DFT results

tetragonal AcAgOSe(1 0 1) surface (space group P4/nmm)
functional: DFT (r2SCAN)
γ_surf: 0.79 J/m²

B3 AlSb
functional: diffusion Monte Carlo on cohesion (with LDA's fixed nodes)
E_coh (DMC): 3.37 eV atom⁻¹
observed: cohesive energy = 165 kcal/mol (zincblende)

orthorhombic Ba2F7La(1 1 2) surface (space group Immm)
functional: DFT (r2SCAN)
γ_surf: 0.53 J/m²

monoclinic CuN4Sc2Ta (space group C2/m)
functional: DFT (r2SCAN)
theoretical density: 6.64 g/cm3
E_hull (compound itself excluded from the hull): 237 meV atom⁻¹
energy of cohesion: 6.16 eV atom⁻¹

monoclinic CuO4Sc2 (space group P21/c)
functional: r2SCAN+rVV10
volume: 11.0 Å3/atom

orthorhombic B6Co6CrMn4V(1 2 0) surface (space group Amm2)
functional: DFT (r2SCAN)
γ_surf: 2.93 J/m²

monoclinic Fe3Mn2O24Sr4Y4Zr3(0 1 0) surface (space group Cc)
functional: DFT (r2SCAN)
γ_surf: 1.13 J/m²

orthorhombic Al2CuO4 (space group Imma)
functional: r2SCAN+U
volume: 9.4 Å3/atom
observed: Al2CuO4 (Fd-3m): volume = 9.33 Å³/atom (diffraction)

monoclinic ordered In0.6Al0.4N (space group C2)
functional: DFT (r2SCAN)
theoretical density: 5.87 g/cm3
E_hull (compound itself excluded from the hull): 43 meV atom⁻¹
energy of cohesion: 4.50 eV atom⁻¹

monoclinic Co3N4Ti2Y (space group P2/m)
functional: DFT (r2SCAN)
remark: the magnetic order is undecided
magnetization M: 0.57 Bohr magnetons per atom

CoGaGeO5 (space group P-1)
functional: r2SCAN+U
volume: 10.2 Å3/atom

monoclinic Si3V5 (space group C2/m), spin-paired calculation
functional: DFT (r2SCAN)
enthalpy of formation: -0.57 eV atom⁻¹
observed: Si3V5 (I4/mcm): formation enthalpy = -395 kJ/mol

Ti2Mo3Al5 (space group R-3m)
functional: DFT (r2SCAN)
computed bandgap: 0.00 eV

OI-TiO2 (space group Pbca)
functional: hybrid DFT (HSE06)
computed bandgap: 3.80 eV
observed: band gap = 3.2 eV (brookite, direct)

orthorhombic C4NiSc3(1 1 2) surface (space group Immm), spin-paired calculation
functional: DFT (r2SCAN)
γ_surf: 1.57 J/m²

tetragonal B4BeMn4O12PoSi (space group I-4)
functional: r2SCAN+U
largest site-resolved magnetic moment: 4.08 Bohr magnetons
saturation magnetisation μ_0M_s: 0.00 T
magnetic energy difference ΔE = E_other − E_FM (lowest-energy other order): -17.5 meV per magnetic atom